Within r²SCAN-L, CeB4 (cerium tetraboride) (P4/mbm) is found to have a spin moment of cerium of 0.00 μB.
CeB6 (cerium hexaboride) (Pm-3m) was studied in SCAN, where its spin moment of cerium equals 0.97 μB. Experimentally, it has an ordered moment of 0.7 μB (CaB6 type, for Ce, 1.3 K).
Within rVV10, CeTe3 (cerium tritelluride) (Cmcm) is found to have a spin moment of cerium of 0.81 μB.
CsCeCdSe3 (Cmcm) was studied in rev-vdW-DF2, where its spin moment of cerium equals 0.99 μB.
Within DFT (r2SCAN), filled skutterudite CeRu4P12 is found to have a spin moment of cerium of 0.00 μB.
CeRhAs (Pnma) was studied in r²SCAN+rVV10, where its spin moment of cerium equals 0.28 μB.
Within PBE0, B1 cerium nitride is found to have a spin moment of cerium of 0.93 μB.
Within PBE+D3, hexagonal cerium(III) oxide is found to have a spin moment of cerium of 0.80 μB.
Within PBE+U, filled skutterudite CeFe4P12 is found to have a spin moment of cerium of 0.00 μB.
skutterudite CeOs4P12 was studied in RPBE, where its spin moment of cerium equals 0.00 μB.
CeRhIn5 (P4/mmm) was studied in HSE06+D3, where its spin moment of cerium equals 0.99 μB. As measured, it has an ordered moment of 0.8 μB (tetragonal, for Ce).
Within hybrid DFT (HSE06), CeWO4Cl (Pc) is found to have a spin moment of cerium of 0.95 μB.
Ce3Pd3Bi4 (I-43d) was studied in optB86b-vdW, where its spin moment of cerium equals 0.00 μB.
CeIn3 (Pm-3m) was studied in optB86b-vdW, where its spin moment of cerium equals 0.80 μB. Experiment gives it an ordered moment of 0.5 μB (cubic AuCu3 type, for Ce, neutron diffraction).
CeSi (cerium monosilicide) (Pnma) was studied in PBE+D3, where its spin moment of cerium equals 0.53 μB.
Within BEEF-vdW, Ce3Ga3Ge2O10S3 (P-62c) is found to have a spin moment of cerium of 0.94 μB.